DFT results

In experiments on unstrained ZrO2 (tetragonal, P42/nmc), the band gap is 5.8 eV.
Task: estimate the r2SCAN meta-GGA result for ZrO2 [P42/nmc] (-1.5% biaxial strain in the (001) plane, other dimensions held).
Answer: theoretical bandgap 4.72 eV

Task: estimate the DFT (PBE) result for ZrNb5CN5 [P3m1, trigonal] ([11-20] axis strained uniaxially by +3%).
Answer: theoretical bandgap 0.00 eV

Q: What does WC give for Ta2NbC3 [P-3m1, trigonal]?
A: The theoretical bandgap is 0.00 eV.

Task: estimate the PBE0@PBE result for Ge2CO6 [C222, orthorhombic] (fixed Si2CO6 cell).
Answer: theoretical bandgap 6.93 eV

Q: What does DFT (PBE) give for SrCaTi2O6 [I-42m, tetragonal]?
A: The theoretical bandgap is 2.08 eV.

As measured, unstrained BN (hexagonal, P63/mmc) has a band gap of 6.5 eV (approximate).
Task: estimate the DFT-LDA result for boron nitride [P6_3/mmc, hexagonal] (+1.2% (0001) biaxial strain).
Answer: theoretical bandgap 3.36 eV

As measured, unstrained SiO2 (phase not stated) has a band gap of 9.0 eV (300 K).
Q: What does DFT (PBEsol) give for moganite (silicon dioxide) (uniaxial [001] strain of +2%, laterally clamped)?
A: The theoretical bandgap is 5.60 eV.

When CuCl (F-43m) is measured, the band gap is 3.3 eV (at the zone centre).
Task: estimate the DFT (PBEsol) result for wurtzite CuCl [P63mc].
Answer: theoretical bandgap 0.43 eV

Q: What does HSE03 give for BiSbSeTe2 [Cm, monoclinic]?
A: The theoretical bandgap is 0.15 eV.

Q: What does WC give for NaLiNb2O6 [R3, rhombohedral]?
A: The theoretical bandgap is 2.88 eV.

Task: estimate the r2SCAN meta-GGA result for lithium monosilicide [Immm, orthorhombic].
Answer: theoretical bandgap 0.00 eV

Q: What does DFT (PBE) give for a sheet of platinum diselenide?
A: The theoretical bandgap is 1.35 eV.

Q: What does DFT-LDA give for SnPt2S6 [P-3m1, trigonal] (-2% (0001) biaxial strain)?
A: The theoretical bandgap is 0.21 eV.

Q: What does DFT (PBEsol) give for WC2 [P6_222, hexagonal]?
A: The theoretical bandgap is 0.00 eV.

Q: What does DFT (PBE) give for Hf2ZrNbSe8 [P-3m1, trigonal] (fixed Hf2ZrNbS8 cell)?
A: The theoretical bandgap is 0.00 eV.

Task: estimate the DFT (PBEsol) result for LiV2O4 [P2_1/m, monoclinic] ([001] axis strained uniaxially by -3%).
Answer: theoretical bandgap 0.00 eV

In experiments on ZnSe (zincblende, F-43m), the band gap is 2.7 eV (298 K).
Task: estimate the HSE06@PBE result for 4H-zinc(II) selenide [P6_3mc, hexagonal].
Answer: theoretical bandgap 2.15 eV

When unstrained ZrSiO4 (amorphous) is measured, the band gap is 6.0 eV.
Q: What does DFT (PBE) give for ZrSiO4 [P-4m2] (on the lattice of ZrTiO4)?
A: The theoretical bandgap is 1.06 eV.

Task: estimate the DFT (PBEsol) result for HfTa4NbC6 [P3m1, trigonal] ([11-20] axis strained uniaxially by +1.2%).
Answer: theoretical bandgap 0.00 eV

When Si0.5Ge0.5 (alloy, amorphous) is measured, the optical gap is 1.43 eV (film, hydrogenated a-Si,Ge:H, about 50 at.% Ge, magnetron sputtered, Tauc plot).
Task: estimate the BLYP result for SiGe [I2_12_12_1, orthorhombic].
Answer: theoretical bandgap 0.64 eV

Q: What does DFT (PBE) give for SnSi2O6 [C2, monoclinic] (+0.8% (001) biaxial strain)?
A: The theoretical bandgap is 3.43 eV.

In experiments on AgMgSb (I-4c2), the band gap is 0.16 eV (estimate from experiment).
Task: estimate the DFT (PBEsol) result for β-AgMgSb.
Answer: theoretical bandgap 0.00 eV

Task: estimate the r2SCAN meta-GGA result for Zr2CTl MAX phase.
Answer: theoretical bandgap 0.00 eV

Task: estimate the DFT (PBE) result for GaAlSb2 [P-4m2, tetragonal].
Answer: theoretical bandgap 0.34 eV